Calculated properties

Calculations on Pb4Sb2S5Te2 (space group R-3m) (under uniaxial strain of -0.8% in the [1-100] direction) with vdW-DF-cx yield a V/N of 27.8 Å3/atom.
Calculations on Sn2YKO6 (space group Fm-3m) with PBEsol yield an electron effective mass m* of 0.22 m₀.
Calculations on InYN2 (space group P4/mmm) with PBE yield a D_calc of 6.853 g/cm3, a mean nearest-neighbor separation of 2.412 Å, a lattice parameter a of 3.411 Å, a unit cell dimension c of 4.825 Å and an avg. NN distance at the In site (6 neighbors) of 2.412 Å.
Calculations on Cu5Nb (space group R-3c) with r²SCAN yield a mean density of states in a window of roughly ±0.4 eV centred on E_F of 0.540 states/eV per atom.
With PBEsol, we obtain for Al3B5N8 (space group Imm2) (under 3 GPa) a theoretical energy gap of 1.75 eV.
Calculations on Ti2GeSi3 (space group C2) with PBEsol yield a lattice parameter a of 4.816 Å, a unit-cell edge length b of 8.270 Å, a unit cell dimension c of 4.914 Å, a D_calc of 4.918 g/cm3, a mean nearest-neighbor separation of 2.547 Å and an angle between the a and c axes of the conventional cell of 119.3 deg.
With PBE, we obtain for Al4IrPt3 (space group R3) a mean density of states in a window of roughly ±0.2 eV centred on E_F of 0.450 states/eV per atom.
With PBEsol, we obtain for Ru3OsAs8 (space group C2/m) (in the OsRu3P8 lattice) a mean nearest-neighbor separation of 2.305 Å and an avg. NN distance at the As site (4 neighbors) of 2.340 Å.
With SevenNet-0 (machine-learned potential), we obtain for HfNiSi (space group F-43m) a minimum optical phonon frequency ω_min at the Γ point (imaginary modes negative) of 174.2 cm-1.
With PET-OMAD-S (machine-learned potential), we obtain for C15 LaMg2 (space group Fd-3m) a V/N of 27.3 Å3/atom. Experiment gives it a volume of 28.14 Å³/atom (diffraction).
With PBEsol, we obtain for siderite (FeCO3) (space group R-3c) (nonmagnetic calculation) a lattice parameter a of 4.465 Å, a unit cell dimension c of 13.83 Å, a D_calc of 4.836 g/cm3 and a mean nearest-neighbor separation of 1.430 Å. Experimentally, FeCO3 (siderite, R-3c) has a density of 3.89 g/cm³. Experimentally, FeCO3 (siderite, calcite type, R-3c) has a = 4.689, c = 15.373 Å.
Calculations on Hg2CdMgTe4 (space group Pmm2) (under uniaxial strain of +0.75% in the [001] direction) with PET-MAD-S 1.6+D3(BJ) (machine-learned potential) yield a V/N of 34.3 Å3/atom.